DFT results

PBEsol run on Cd6Te5Se [P31m], (10-10) surface, 6.9 Å film finished: computed lowest direct bandgap = 1.674 eV
revPBE run on B1 PbS, (110) surface, 4.2 Å film (remark: doubtful: it includes the strain energy of another functional's geometry) finished: γ_surf = 0.08 J/m2
PBE run on trigonal Te [P3121], (0001) surface, 7.9 Å film finished: height difference between the highest and lowest nuclei in the film = 5.160 Å
PBEsol run on L10 PdPt finished: near-Fermi-level density of states (DOS, window half-width ≈ 0.4 eV) = 1.518 states/eV per atom, Drude plasma energy ħω_p averaged over directions = 7.778 eV, ħω_p,ab = 7.922 eV, unscreened plasma frequency along c = 7.481 eV, bulk resistivity × MFP, directional mean = 4.033 10⁻¹⁶ Ω m², ρλ perpendicular to the c-axis = 3.936 10⁻¹⁶ Ω m²
RPBE run on RbMgHBr2 [Pmmm], neutral H interstitial, 30-atom cell finished: computed largest Eg near the Fermi energy = 3.459 eV, computed gap between the highest occupied and lowest unoccupied levels = 0.000 eV
PBE run on Pt3In2 [P63/mmc], (0001) surface, 6.9 Å film finished: work function = 4.77 eV
PBE+SOC run on Pd, (001) surface, 17.4 Å film finished: near-Fermi-level density of states (DOS, window half-width ≈ 0.2 eV) = 2.070 states/eV per atom
PBE run on Mg6AlSn [P-6m2] finished: cell parameter a = 6.274 Å, lattice constant c = 5.142 Å
LDA run on In3P2As [Imm2], (010) surface, 6.3 Å film (remark: doubtful: it includes the strain energy of another functional's geometry) finished: γ_surf = 0.80 J/m2
LDA run on ordered In0.75Al0.25P0.75As0.25 [Pm], neutral indium-site vacancy (site 1 of 3), 32-atom cell, from the pure elements (remark: doubtful: it includes the strain energy of another functional's geometry) finished: formation enthalpy = 4.57 eV
PBEsol run on HfPdSi [Pnma], (010) surface, 7.7 Å film finished: γ_surf = 2.54 J/m2
r2SCAN run on SnSe, two-dimensional (2D) nanosheet finished: electron affinity χ = 3.25 eV
PBE+D3(BJ) run on ordered SnS0.5Se1.5 [P3m1], neutral sulfur-on-selenium antisite (site 1 of 3), 24-atom cell finished: average outward displacement of the defect's nearest neighbors = -0.021 Å, largest host-atom relaxation distance = 0.033 Å
PBEsol run on BeSnP2, (110) film, about 10 Å thick (on the ordered crystal's own axes), with As for the outermost P finished: electron affinity χ = 4.69 eV
HSE06@PBE run on CdZnCl4 [C2/m], sheet, 2 layers finished: electron affinity χ = 3.57 eV
r2SCAN run on TaNb2AsP2 [Cm] (remark: doubtful: it includes the strain energy of another functional's geometry) finished: ΔH_mix relative to Nb3AsP2 (Cm) and Ta3AsP2 (Cm) = -0.114 meV/atom
WC run on ScGa3O6 [R3] finished: average volume per atom = 10.4 Å3/atom
PBE+D3(BJ) run on BiScSTe2 [R3m] finished: computed lowest direct bandgap = 0.567 eV
PBE run on C49 HfSi2, (001) surface, 3.6 Å film finished: work function = 4.37 eV [expt.: HfSi2 (Cmcm): work function 4.51 eV (298 K)]
PET-OMAD-S (machine-learned potential) run on InGa2Al3As4P2 [P1] finished: Hill-averaged shear modulus GH = 35.43 GPa, Hill Young's modulus EH = 90.59 GPa, maximum zone-centre vibrational frequency of the computational cell = 422.6 cm⁻¹, ΔH_mix relative to InGa2Al3As6 (P1) and InGa2Al3P6 (P1) = 7.518 meV/atom, Hill-averaged Poisson ratio = 0.278, Vickers hardness (empirical model) = 5.351 GPa
HSE06@PBE run on Mg4SSe2Te [Cm], neutral S vacancy, 32-atom cell finished: computed largest Eg near the Fermi energy = 2.324 eV, computed gap between the highest occupied and lowest unoccupied levels = 2.324 eV
PBE run on rock-salt SrS [Fm-3m], (110) surface, 12.8 Å film finished: mean NN distance = 2.936 Å, height difference between the highest and lowest nuclei in the film = 10.64 Å, minimum interatomic distance = 2.890 Å
SevenNet-l3i5 (machine-learned potential) run on MnPtSb [P42/mmc] finished: elastic stiffness constant C44 = 39.73 GPa, Hill-averaged Poisson ratio = 0.397
PBEsol run on ordered In0.8Al0.2P0.8As0.2 [R3m] finished: conduction-band effective mass = 0.06 m0
PBEsol run on ordered NiP0.5As0.5 [P3m1], neutral nickel interstitial, 36-atom cell, from the pure elements finished: formation enthalpy = 0.50 eV
r2SCAN run on Rh2Cu3Al5 [Cm], (010) surface, 4.1 Å film finished: work function = 4.50 eV
LAK run on GaSb, (110) surface, 4.3 Å film finished: electron affinity χ = 3.76 eV [expt.: electron affinity 4.06 eV (single crystal, (110) face, photoelectric threshold minus gap)]
PBE run on Li3Al2 [R-3m], (0001) surface, 9.4 Å film finished: γ_surf = 1.85 J/m2
rSCAN run on NiFe [P-6m2] finished: near-Fermi-level density of states (DOS, window half-width ≈ 0.4 eV) = 0.796 states/eV per atom, spin polarisation near the Fermi level = -66.77 %, highest spin moment of any atom = 2.712 μB [expt.: NiFe (alloy, Fm-3m): ordered moment 2.6 μB (for Fe, neutron diffuse scattering)]
PBEsol run on anti-ThCr2Si2-type Gd2BiO2 finished: cell parameter a = 3.873 Å, lattice constant c = 13.49 Å, ρ = 9.117 g/cm3, mean NN distance = 2.503 Å, minimum interatomic distance = 2.245 Å [expt.: a = 3.918 Å (powder)]
HSE06@PBE run on AsPTe3 [C2/m], sheet, 3 layers finished: computed lowest direct bandgap = 0.853 eV
r²SCAN+D3(BJ)-ATM run on Cs5RbCl6 [P-3m1], neutral chlorine-site vacancy (site 1 of 3), 36-atom cell finished: highest spin moment of any atom = 0.019 μB